DFT results

With r²SCAN, we obtain for YMgFe2 [#99] (remark: the magnetic order is undecided) a largest atomic moment of 2.97 μB, a magnetisation of 0.77 T, a size of the spin polarisation at Fermi level of 63 % and a lead of parallel spins over the best other order of 0.0 meV per magnetic atom.
With HSE, we obtain for VO [P63/mmc] a largest atomic moment of 2.10 μB and a magnetisation of 0.00 T.
Calculations on Co2RhGa4 [#139] with r²SCAN yield a largest atomic moment of 1.07 μB, a magnetisation of 0.00 T, a size of the spin polarisation at Fermi level of 0.00 % and a lead of parallel spins over the best other order of -25 meV per magnetic atom.
Calculations on Na2NiO2 [#139] with r²SCAN+U yield a largest atomic moment of 1.40 μB, a magnetisation of 0.00 T and a lead of parallel spins over the best other order of -19 meV per magnetic atom.
As measured, SrCr2As2 (I4/mmm) has an ordered moment of 1.9 μB (for Cr, give or take 0.1, at 12 K, by neutron diffraction, on a polycrystal). Calculations on SrCr2As2 [#164] with r²SCAN yield a largest atomic moment of 3.52 μB, a magnetisation of 0.00 T, a size of the spin polarisation at Fermi level of 0.00 % and a lead of parallel spins over the best other order of -5.1 meV per magnetic atom.
Calculations on CoRu2 [#164] with r²SCAN (remark: the magnetic order is undecided) yield a largest atomic moment of 1.99 μB, a magnetisation of 0.00 T, a size of the spin polarisation at Fermi level of 0.00 % and a lead of parallel spins over the best other order of 0.0 meV per magnetic atom.
In experiments on Cu4O3 (I41/amd), the ordered moment is 0.46 μB (single crystal, for Cu, single-crystal neutron diffraction). Calculations on paramelaconite (Cu4O3) with r²SCAN yield a largest atomic moment of 0.57 μB, a magnetisation of 0.00 T and a lead of parallel spins over the best other order of -30.1 meV per magnetic atom.
With r²SCAN+U+rVV10, we obtain for NiFe2Cl6 [#58] a largest atomic moment of 3.60 μB, a magnetisation of 0.00 T and a lead of parallel spins over the best other order of -33 meV per magnetic atom.
With r²SCAN+U+rVV10, we obtain for CoSbPO6 [#149] a largest atomic moment of 2.68 μB, a magnetisation of 0.00 T and a lead of parallel spins over the best other order of -6 meV per magnetic atom.
Calculations on LiFe3Ni3SiP3 [#187] with r²SCAN yield a largest atomic moment of 2.26 μB, a magnetisation of 0.00 T, a size of the spin polarisation at Fermi level of 0.00 % and a lead of parallel spins over the best other order of -44 meV per magnetic atom.
Calculations on Ti7TaFe8 [#221] with r²SCAN (remark: the magnetic order is undecided) yield a largest atomic moment of 0.86 μB, a magnetisation of 0.06 T and a size of the spin polarisation at Fermi level of 65 %.
With r²SCAN, we obtain for AlRuO4 [#14] a largest atomic moment of 1.40 μB, a magnetisation of 0.00 T and a lead of parallel spins over the best other order of -166 meV per magnetic atom.
With r²SCAN+rVV10, we obtain for TaCo3CuAs4 [#160] a largest atomic moment of 1.56 μB, a magnetisation of 0.00 T, a size of the spin polarisation at Fermi level of 0.00 % and a lead of parallel spins over the best other order of -28 meV per magnetic atom.
With r²SCAN, we obtain for Ti2FeN [#166] a largest atomic moment of 2.48 μB, a magnetisation of 0.00 T, a size of the spin polarisation at Fermi level of 0.00 % and a lead of parallel spins over the best other order of -5 meV per magnetic atom.
Calculations on CaCr6Sn [#139] with r²SCAN yield a largest atomic moment of 3.47 μB, a magnetisation of 0.07 T and a size of the spin polarisation at Fermi level of 26 %.
Calculations on Sc4B3Bi [#187] with r²SCAN (remark: the magnetic order is undecided) yield a largest atomic moment of 0.03 μB, a magnetisation of 0.01 T and a size of the spin polarisation at Fermi level of 4 %.
With r²SCAN, we obtain for Co2Pd14S7 [#215] (remark: the magnetic order is undecided) a largest atomic moment of 2.00 μB, a magnetisation of 0.13 T, a size of the spin polarisation at Fermi level of 17 % and a lead of parallel spins over the best other order of 0.0 meV per magnetic atom.
Calculations on Co2Sc2Se5 [#12] with r²SCAN+rVV10 yield a largest atomic moment of 2.23 μB, a magnetisation of 0.00 T and a lead of parallel spins over the best other order of -142 meV per magnetic atom.
Calculations on LiCa6NiMn2O12 [R32] with r²SCAN yield a largest atomic moment of 2.40 μB, a magnetisation of 0.00 T and a lead of parallel spins over the best other order of -29.3 meV per magnetic atom.
With r²SCAN+U, we obtain for CrBO3 [#167] (remark: the magnetic order is undecided) a largest atomic moment of 2.49 μB, a magnetisation of 0.81 T and a lead of parallel spins over the best other order of 0.0 meV per magnetic atom.
Calculations on Mn2BN [#194] with r²SCAN yield a largest atomic moment of 2.62 μB, a magnetisation of 0.00 T, a size of the spin polarisation at Fermi level of 0.00 % and a lead of parallel spins over the best other order of -113 meV per magnetic atom.
With r²SCAN, we obtain for Ba4CeIr2O12 [R-3m] (remark: the magnetic order is undecided) a largest atomic moment of 1.01 μB and a magnetisation of 0.00 T.
Calculations on Ba3SrO3 [C2/m] with r²SCAN (remark: the magnetic order is undecided) yield a largest atomic moment of 0.09 μB, a magnetisation of 0.01 T and a size of the spin polarisation at Fermi level of 28 %.
Calculations on BaMnFe3O7 [#5] with HSE yield a largest atomic moment of 3.99 μB, a magnetisation of 0.00 T and a lead of parallel spins over the best other order of -233 meV per magnetic atom.